{"formula": "wurtzite CdTe", "case": "biaxially strained by +0.8% in the (0001) plane", "experiment": "unstrained CdTe (wurtzite, P63mc): a = 4.58, c = 7.5 Å, density 5.9 g/cm³ (300 K)", "xc": "GGA-PBEsol", "lattice parameter a [Å]": 4.606, "lattice constant c [Å]": 7.447, "D_calc [g/cc]": 5.827, "average distance from each atom to its closest neighbor [Å]": 2.810, "shortest center-to-vertex distance in the Cd coordination polyhedron [Å]": 2.810, "maximum distance from Cd to its first-shell neighbors [Å]": 2.812}
{"formula": "LiBiO2", "sg": "R-3m", "xc": "r2SCAN meta-GGA", "ΔEf [eV atom⁻¹]": -1.35}
{"formula": "GaAl3N4", "sg": "Pm", "case": "biaxially strained by +2% in the (010) plane", "experiment": "GaAl3N4 (alloy, P63mc): band gap 5.2 eV (film, doped, 295 K, photoluminescence)", "xc": "GW (G₀W₀@PBE)", "calculated direct band gap [eV]": 4.758}
{"formula": "La2AlAs3", "sg": "P-6m2", "xc": "GGA-PBE", "atomic volume [Å3/atom]": 26.7}
{"formula": "Ba2FeTaO6", "sg": "P4/mmm", "case": "-1% biaxial strain in the (001) plane", "xc": "GGA-PBE", "remark": "not the ground state", "net magnetic moment μ [Bohr magnetons per atom]": 0.42}
{"formula": "Sn2SSe3", "sg": "P-3m1", "case": "biaxially strained by -0.5% in the (0001) plane", "xc": "r2SCAN+D3(BJ)", "lattice strain Δd/d0 of the (0001) planes [%]": 0.424}
{"formula": "cubic In2Ge2O7", "case": "biaxially strained by +2.4% in the (001) plane", "xc": "r2SCAN meta-GGA", "D_calc [g/cc]": 6.744, "average distance from each atom to its closest neighbor [Å]": 1.967, "shortest center-to-vertex distance in the In coordination polyhedron [Å]": 2.136, "maximum distance from In to its first-shell neighbors [Å]": 2.136, "lattice strain Δd/d0 of the (001) planes [%]": -1.450}
{"formula": "Li4Mg", "sg": "C2/m", "case": "biaxially strained by +3% in the (001) plane", "xc": "GGA-PBEsol", "maximum distance from Li to its first-shell neighbors [Å]": 3.825, "lattice strain Δd/d0 of the (001) planes [%]": -1.209}
{"formula": "CrZn2Te3", "sg": "Imm2", "case": "at a pressure of 1.5 GPa", "xc": "GGA-PBE", "lattice parameter a [Å]": 4.275, "b lattice parameter [Å]": 13.05, "lattice constant c [Å]": 6.218, "D_calc [g/cc]": 5.414, "average distance from each atom to its closest neighbor [Å]": 2.650, "shortest center-to-vertex distance in the Te coordination polyhedron [Å]": 2.644}
{"formula": "CoFe", "sg": "P-6m2", "case": "-1.5% biaxial strain in the (0001) plane, other dimensions held", "experiment": "unstrained Fe0.5Co0.5 (Pm-3m): saturation moment per atom 2.42 μB (magnetization)", "xc": "r2SCAN meta-GGA", "net magnetic moment μ [Bohr magnetons per atom]": 2.30}
{"formula": "Ga5InN6", "sg": "R3", "xc": "r2SCAN meta-GGA", "remark": "without LO-TO splitting", "highest optical phonon frequency at Γ [1/cm]": 695}
{"formula": "HfSi5N8", "sg": "Pm", "xc": "GFN1-xTB (tight binding)", "remark": "doubtful", "effective mass of electrons [m_e]": 6.01}